{"formula": "Ca3Li3AsP2", "sg": "P-62m", "xc": "r²SCAN", "modulus of rigidity [GPa]": 43, "Young modulus [GPa]": 101}
{"formula": "Ni2CdO3", "sg": "P-3m1", "case": "start: r²SCAN", "xc": "spin-polarised G0W0 from r2SCAN (with PBE+U's spin-orbit coupling added)", "spin–orbit-corrected G₀W₀(r²SCAN) bandgap [eV]": 1.98, "splitting between majority- and minority-spin CBMs in r²SCAN-based G0W0 with spin-orbit interaction [eV]": 0.00, "position of the lowest empty d state relative to the CBM from r²SCAN-based G₀W₀ with spin-orbit coupling [eV]": 1.33}
{"formula": "HfLuO3F", "sg": "P21", "xc": "HSE", "computed band gap [eV]": 6.19}
{"formula": "BaFeGaSe4", "sg": "P1", "xc": "r2SCAN+rVV10", "magnetic moment [μ_B/atom]": 0.00}
{"formula": "SrSnS3", "sg": "Pnma", "xc": "GW (G0W0 from r2SCAN)", "computed band gap [eV]": 1.82}
{"formula": "MnCrO4", "sg": "Imma", "xc": "r2SCAN+U", "ρ_calc [g cm⁻³]": 4.22, "electronic DOS g(E_F) [per eV per atom]": 0.163}
{"formula": "Rh6UYB2", "sg": "Fm-3m", "xc": "GGA-PBE", "max. atomic moment [μ_B]": 1.51, "magnetisation μ_0M [T]": 0.10, "magnitude of the spin polarisation P at the Fermi energy [%]": 83, "energy gain of the FM state over the most stable alternative spin configuration [meV per magnetic atom]": 73}
{"formula": "Al4La3B12", "sg": "P4/mmm", "xc": "GGA-PBE", "enthalpy of formation [eV/atom]": -0.45}
{"formula": "MnY2S4", "sg": "Fd-3m", "xc": "r²SCAN", "max. atomic moment [μ_B]": 4.30, "magnetisation μ_0M [T]": 0.00, "energy gain of the FM state over the most stable alternative spin configuration [meV per magnetic atom]": -4}
{"formula": "Zr2CSe MAX phase", "sg": "P63/mmc", "xc": "r2SCAN+rVV10", "ρ_calc [g cm⁻³]": 6.93, "ΔE vs. competing phases [meV per atom]": -111, "cohesive energy [eV/atom]": 7.02, "electronic DOS g(E_F) [per eV per atom]": 0.165}
{"formula": "boron trioxide (B2O3)", "sg": "Fdd2", "xc": "AFQMC on cohesion (against r2SCAN)", "auxiliary-field quantum Monte Carlo correction to the cohesive energy [eV/atom]": -0.10}
{"formula": "LiFe2AsO6", "sg": "Pmn21", "xc": "r2SCAN+U", "magnetic moment [μ_B/atom]": 0.00}
{"formula": "lithium hydroxide (LiOH)", "sg": "P4/nmm", "experimental value": "volume = 9.08 Å³/atom (diffraction)", "xc": "r2SCAN+rVV10", "volume [Å3/atom]": 8.5}
{"formula": "W4VC5", "sg": "P-6m2", "xc": "r²SCAN", "volume [Å3/atom]": 10.2}
{"formula": "BaYCo4P4", "sg": "P4/mmm", "xc": "PBEsol+DMFT at 600 K with a fixed double counting, paramagnetic", "paramagnetic DMFT band gap [eV]": 0.0, "m*/m_band (DMFT)": 1.5, "electronic specific heat coefficient γ per formula unit from dynamical mean-field theory [mJ/(mol K²)]": 48.6, "largest unscreened (instantaneous) local moment along one axis within DMFT [μ_B]": 1.40, "largest persistent on-site moment along one axis in the paramagnetic DMFT solution [μ_B]": 0.3}
{"formula": "CaBe2Si2", "sg": "I4/mmm", "xc": "GGA-PBE", "ρ_calc [g cm⁻³]": 2.52, "cohesive energy [eV/atom]": 3.93, "electronic DOS g(E_F) [per eV per atom]": 0.21}
{"formula": "Cr3K2F9", "sg": "Cmmm", "xc": "r2SCAN+U", "enthalpy of formation [eV/atom]": -2.93}
{"formula": "orthorhombic bismuth chromite", "experimental value": "BiCrO3 (perovskite, C2/c): density = 8.715 g/cm³ (from unit-cell volume)", "xc": "r²SCAN", "ρ_calc [g cm⁻³]": 8.83, "ΔE vs. competing phases [meV per atom]": 22, "cohesive energy [eV/atom]": 4.70}
{"formula": "OsMnAs", "sg": "P-62m", "xc": "r²SCAN", "enthalpy of formation [eV/atom]": -0.09}
{"formula": "SnSrLi2", "sg": "Fm-3m", "xc": "r²SCAN", "ρ_calc [g cm⁻³]": 3.97, "ΔE vs. competing phases [meV per atom]": -22, "cohesive energy [eV/atom]": 2.60, "electronic DOS g(E_F) [per eV per atom]": 0.04}
{"formula": "Tl2HfF6", "sg": "Fm-3m", "xc": "HSE", "computed min. direct gap [eV]": 6.03}
{"formula": "V2Na5N2F10", "sg": "P-1", "xc": "r2SCAN+U", "computed min. direct gap [eV]": 1.67}
{"formula": "PH3Cl3I", "sg": "P1", "xc": "r2SCAN+D4", "ρ_calc [g cm⁻³]": 2.64, "ΔE vs. competing phases [meV per atom]": 95}
{"formula": "CrCoKF6", "sg": "F-43m", "xc": "r²SCAN", "volume [Å3/atom]": 13.6}